Calculations on CrTiSb in P6̄2m with PBE yield a net moment of 0.65 μB per atom.
Calculations on tetrataenite (FeNi) with PBEsol yield a net moment of 1.58 μB per atom. Measurements on FeNi (alloy, Fm-3m) find a saturation moment per atom of 1.64 μB (magnetic induction).
With r2SCAN, we obtain for FeIr3Sn4 in R3 (remark: not the ground state) a net moment of 0.21 μB per atom.
Calculations on AlVO₃ in R32 with PBEsol yield a net moment of 0.40 μB per atom.
With HSE03, we obtain for sodium chromite (NaCrO₂) in C2/m a net moment of 0.00 μB per atom.
With PBE, we obtain for InTi in Pm3̄m (on the lattice of HfIn) a net moment of 0.47 μB per atom.
Calculations on Co4B6O13 in I-43m with PBE+U yield a net moment of 0.00 μB per atom.
Calculations on Na2Co5Ge4O14 in P-1 with r2SCAN yield a net moment of 0.12 μB per atom.
Calculations on La₂RuBiO₆ in R3 (at 7.5 GPa) with HSE06 yield a net moment of 0.10 μB per atom.
With PBEsol, we obtain for CuAgCeGe₂ in I4̄m2 (+1% biaxial strain in the (001) plane) a net moment of 0.15 μB per atom.
Calculations on ScBi2FeO6 in R3 with r2SCAN yield a net moment of 0.50 μB per atom.
Calculations on K2ReF4Cl2 in P4/mmm (at 6 GPa) with PBE yield a net moment of 0.28 μB per atom.
Calculations on chromium niobate (CrNbO₄) in Cmmm (+1.5% uniaxial strain along [010]) with r2SCAN yield a net moment of 0.50 μB per atom.
Calculations on ordered Ba₀.₅Sr₀.₅RuO₃ in Amm2 (-0.75% biaxial strain in the (100) plane) with PBE yield a net moment of 0.11 μB per atom.
With r2SCAN, we obtain for Co₃SrCs₄F₁₂ in P1 a net moment of 0.15 μB per atom.
With LDA, we obtain for MnCdSe₂ in Cm (+2.25% uniaxial strain along [001]) a net moment of 0.00 μB per atom.